1. pyrochlore lanthanum stannate, under uniaxial strain of +1.5% in the [110] direction: DFT (r2SCAN) calculated VBM–CBM gap 3.41 eV [measured: unstrained La2Sn2O7 (pyrochlore, Fd-3m): band gap 4.5 eV]
2. tetragonal Al₄Ni₂CoTi (P4/mmm): HSEsol calculated VBM–CBM gap 0.00 eV
3. triclinic Ga₂CdZn₃N₂O₄ (P1), under uniaxial strain of +1.5% in the [100] direction: DD-r2SCANH calculated VBM–CBM gap 2.33 eV
4. monoclinic CaO₄ (C2/c), fixed BaO₄ cell: OFR2 calculated VBM–CBM gap 0.00 eV
5. orthorhombic GaAl₃Au₂Rh₄Mn₂Ti₄ (Fmm2), under uniaxial strain of +1.5% in the [010] direction: DFT (r2SCAN) calculated VBM–CBM gap 0.00 eV
6. G-phase Al₁₂Mn, P = 10 GPa: hybrid DFT (HSE06) calculated VBM–CBM gap 0.00 eV
7. tetragonal RuScC₂ (P4/nmm): hybrid DFT (HSE06) calculated VBM–CBM gap 0.00 eV
8. orthorhombic Sn₂PbSe₃ (Immm): hybrid DFT (HSE06) calculated VBM–CBM gap 0.00 eV
9. rhombohedral SnCdPb₂S₄ (R3m): hybrid DFT (HSE06) calculated VBM–CBM gap 0.89 eV
10. cubic PtLi₂Cl₆ (Fm3̄m): hybrid DFT (HSE06) calculated VBM–CBM gap 3.12 eV
11. cubic TiSe₂ (titanium(IV) selenide) (Pa3̄): DFT (LDA) calculated VBM–CBM gap 0.00 eV [measured: TiSe2 (1T, normal state (1x1x1), P-3m1): band gap 0.08 eV (300 K, ARPES)]
12. In4PAsSb2 (Aem2), at 1.5 GPa: hybrid DFT (HSE06) calculated VBM–CBM gap 0.49 eV
13. brannerite-type zinc metavanadate, (010)-plane biaxial strain: +3%: PBEsol+DMFT calculated VBM–CBM gap 2.65 eV [measured: unstrained ZnV2O6 (C2/m): band gap 2.09 eV (powder, diffuse reflectance)]
14. monoclinic C₁₄H₈Se₂ (P2₁/c), fixed C₁₄H₈S₂ cell: GW (G₀W₀@PBEsol) calculated VBM–CBM gap 3.78 eV
15. orthorhombic Cu₂Se₃ (Cmcm), (010)-plane biaxial strain: +0.8%: mBEEF calculated VBM–CBM gap 0.00 eV
16. R-diniobium pentoxide: DD-r2SCANH calculated VBM–CBM gap 4.64 eV [measured: Nb2O5 (phase not stated): band gap 3.49 eV (approximate)]